Computed values

Calculations on AuAgPd2In2 (P3m1, trigonal) ((0001) biaxial strain, ε = +3%) with AM05 yield a theoretical band gap of 0.00 eV.
Calculations on Ti2Mo2C3 (R-3m) with HSE06 yield a theoretical band gap of 0.00 eV.
With SOGGA, we obtain for stannite-type Cu2CdGeTe4 ((001) biaxial strain, ε = +1.2%) a volume of 27.8 Å³ per atom.
With PBEsol, we obtain for NiCuCl6 (R-3, rhombohedral) an energy of formation of -0.40 eV per atom.
With r2SCAN, we obtain for BeHg4Te5 (I-4) (+1.6% biaxial strain in the (001) plane) a lattice constant a of 10.23 Å, a lattice constant c of 6.269 Å, a density of 7.342 g/cm³, a mean distance to the nearest neighbour of 2.662 Å, a shortest distance from Te to its first shell of neighbours of 2.482 Å and a longest distance from Te to its first shell of neighbours of 2.843 Å.
With PBEsol, we obtain for La2Pd2Ag (Cmmm, orthorhombic) ((001) biaxial strain, ε = -2%) a theoretical band gap of 0.00 eV.
Calculations on Kr (P6_3/mmc, hexagonal) (under 1 GPa pressure) with TASK yield a hole mass (harmonic mean over directions) of 2.357 m_e.
With PBEsol, we obtain for Sr2CN2H2 (P-3m1, trigonal) a hole mass (harmonic mean over directions) of 1.318 m_e.
With LDA, we obtain for TaMoIrRh (Pmmm, orthorhombic) (remark: doubtful) a mean Fermi velocity of 5.771 10⁵ m/s.
With optB88-vdW, we obtain for Ge7C (P-43m, cubic) (remark: doubtful: it includes the strain energy of another functional's geometry) an energy of formation of 0.30 eV per atom.
Calculations on CH3Cl (P21/c) with rVV10 (remark: doubtful) yield a hole mass (harmonic mean over directions) of 3.233 m_e.
With optB88-vdW, we obtain for U3RuRh2Sn3 (P-6, hexagonal) (ε_biax = +1.5% in the (0001) plane, all other strains zero) a density of states within about 0.2 eV of the Fermi level of 1.631 states/eV per atom, a spin polarisation near the Fermi level of 83.04 % and a largest spin moment on one atom of 1.908 μB.
Calculations on Na2CN2 (C2/m) (+2% biaxial strain in the (001) plane, other dimensions held) with PBEsol yield a hole mass (harmonic mean over directions) of 2.488 m_e, an energy relative to the unstrained cell of 2.824 meV/atom and a mean in-plane stress, positive in tension of 1.846 GPa.
With PBEsol, we obtain for Ga2Sc3N5 (C2/m, monoclinic) (ε_biax = +3% in the (010) plane, all other strains zero) (remark: doubtful) a mean electron mass of 0.49 electron masses.
With PBEsol, we obtain for MgPb2S2Se (I4mm, tetragonal) an energy of formation of -0.75 eV per atom.
Calculations on In7Te10 (R32, rhombohedral) (under 3 GPa pressure) with HSE06 yield a theoretical band gap of 1.65 eV.
With r2SCAN, we obtain for CsIO3 (R3m, rhombohedral) a hole mass (harmonic mean over directions) of 1.092 m_e.
Calculations on Gd2C (R-3m) (-3% uniaxial strain along [0001]) with PBEsol+U yield a net moment of 5.15 μB per atom. As measured, unstrained Gd2C (anti-CdCl2-type layered rhombohedral, R-3m) has a saturation moment per atom of 5.2 μB (single crystal, 2 K, vibrating sample magnetometry).
With PBEsol, we obtain for V6MoFe (Pm-3) a density of states within about 0.2 eV of the Fermi level of 1.035 states/eV per atom and an energy relative to the P4/mmm structure of 59.14 meV/atom.
With LAK, we obtain for MnInAsSe (R3m, rhombohedral) (remark: not the ground state) a net moment of 1.25 μB per atom.
Calculations on GdPt3Ge (P4mm, tetragonal) with r2SCAN yield an energy of formation of -0.97 eV per atom.
Calculations on NbVN2 (Fdd2, orthorhombic) with MS2 yield a density of states within about 0.4 eV of the Fermi level of 0.185 states/eV per atom.
Calculations on Ca2Cu5Al2 (P4/mmm) with r2SCAN yield a density of 4.836 g/cm³, a mean distance to the nearest neighbour of 2.578 Å, a lattice constant a of 4.376 Å, a lattice constant c of 8.103 Å and a mean distance from the Cu site to its first shell of neighbours of 2.687 Å.
With r2SCAN, we obtain for Pt4CoNi (P4/nmm) a net moment of 0.73 μB per atom.
Calculations on Hf3TiFe8 (R3m, rhombohedral) with mTASK (remark: doubtful) yield a net moment of 1.21 μB per atom.
With MACE-MPA-0 (machine-learned potential), we obtain for Hf2Si3C5 (I-4m2, tetragonal) a bulk modulus of 178 GPa.
With G0W0+BSE, we obtain for rhombohedral double perovskite Ba2BiTaO6 a reflectance at 589 nm of 17.84 % and a refractive index at 589 nm of 2.463.
Calculations on Ga3Al2As5 (I-4m2) (-2% biaxial strain in the (001) plane) with r2SCAN yield an energy relative to the unstrained cell of 7.423 meV/atom and a mean in-plane stress, positive in tension of -2.625 GPa.
Calculations on SrCaPdNiAs4 (P1, triclinic) (uniaxial strain ε = +0.5% along [100]) with PBEsol yield a volume of 20.0 Å³ per atom.
Calculations on Ca2ScO3F (P4/nmm, tetragonal) with DD-r2SCANH yield a theoretical smallest direct gap of 6.747 eV.
With N12, we obtain for Cr2TaMoC4 (Pmm2) (+1.5% uniaxial strain along [010]) a density of states within about 0.2 eV of the Fermi level of 0.500 states/eV per atom.
With rMS-RPBEl, we obtain for WAs4 (C2/c, monoclinic) a density of states within about 0.2 eV of the Fermi level of 0.245 states/eV per atom.